[r²SCAN+rVV10] SrSeS [No. 46]: net magnetization = 0.0 μB/atom
[r²SCANh] Ba2ZrTiO6 [Fm-3m]: formation energy from the elements = -3.5 eV per atom
[r2SCAN] rhombohedral perovskite TiHgO3 [No. 167]: G = 87 GPa, elastic modulus = 229 GPa
[an optimally tuned hybrid with spin-orbit coupling] Cd2GeSe4 [I-4]: calculated band gap = 2.2 eV
[r2SCAN] CuCr2O12S2 [No. 14] (remark: the magnetic order is undecided): net magnetization = 0.1 μB/atom
[r2SCAN] Hf5Zr4C [P-3m1]: atomic volume = 21 Å³ per atom
[HSE06] cristobalite-type BAsO4: net magnetization = 0.0 μB/atom
[r2SCAN] MgPdSi [P4/nmm]: density ρ = 5.15 g cm⁻³, decomposition energy (negative if stable) = 118 meV per atom, cohesion energy = 3.94 eV per atom, density of states at the Fermi level = 0.43 per eV per atom
[r²SCAN+rVV10] Au2CsSb [No. 129]: net magnetization = 0.0 μB/atom
[r2SCAN] BeNi4B [No. 125]: atomic volume = 9 Å³ per atom
[r²SCAN+U] CuNiO5S [No. 15]: density ρ = 4.47 g cm⁻³, decomposition energy (negative if stable) = 77 meV per atom
[PBE] Li5Cu2O8 [No. 6]: atomic volume = 11 Å³ per atom
[r2SCAN] Li2O2 [No. 136]: net magnetization = 0.0 μB/atom
[r²SCAN+D3] MgZnO4H4 [No. 6]: net magnetization = 0.0 μB/atom
[r²SCANh] CuPN2 [No. 33]: formation energy from the elements = -0.3 eV per atom
[r²SCAN+rVV10] Ni6MnGe [No. 123]: net magnetization = 0.8 μB/atom
[r2SCAN] InZn2LiTe4 [No. 121]: calculated band gap = 1.8 eV
[AFQMC on the volume (against r²SCAN)] BeLiSb [No. 216]: volume correction ΔV/V from AFQMC = -1.8 %
[PBE] PtLaGeH [No. 109]: formation energy from the elements = -0.8 eV per atom
[r²SCAN+rVV10] Au2LiP [No. 141]: net magnetization = 0.0 μB/atom
[r²SCAN+rVV10] PdRb2H6 [No. 225]: atomic volume = 17 Å³ per atom
[r²SCAN+rVV10] YCmBr6 [No. 201]: density ρ = 4.67 g cm⁻³, decomposition energy (negative if stable) = 87 meV per atom, cohesion energy = 4.18 eV per atom
[HSE06] VCs2As2 [No. 72]: calculated direct band gap = 0.86 eV
[r2SCAN] NaCl-type BaS: formation energy from the elements = -2.4 eV per atom; vs experimental value: formation enthalpy -460 kJ/mol (298 K, tabulated standard enthalpy)
[AFQMC on cohesion (with the RPA's size correction)] BeCu2Br4 [No. 121]: auxiliary-field QMC cohesive energy E_coh = 3.14 eV per atom, fraction of the cohesive energy due to electron correlation = 35 %
[r2SCAN] Zn3Li6P4S16 [No. 1]: formation energy from the elements = -0.9 eV per atom
[r²SCAN+rVV10] Au2TlRbI4 [No. 97]: formation energy from the elements = -0.6 eV per atom
[r2SCAN] NiFeBaSb2 [No. 119]: formation energy from the elements = -0.5 eV per atom
[r2SCAN] Co2EuP2 [No. 139]: net magnetization = 1.6 μB/atom
[HSE06] RbSbF6 [No. 148]: calculated band gap = 7.8 eV
[r2SCAN] AlIr3Fe8 [No. 44]: density ρ = 11.42 g cm⁻³, cohesion energy = 5.44 eV per atom, density of states at the Fermi level = 0.415 per eV per atom
[r2SCAN] ZnZrGe [No. 129], NM calculation: bulk modulus K = 121 GPa